Calculated properties

compound, symmetry, method, volume [Å³/atom], experiment
hcp Pt, "P63/mmc, No. 194", LAK, 16.2, Pt (Fm-3m): volume = 15.08 Å³/atom (diffraction)
θ-TaN, -, DFT (PBEsol), 10.7, volume = 10.78 Å³/atom (diffraction)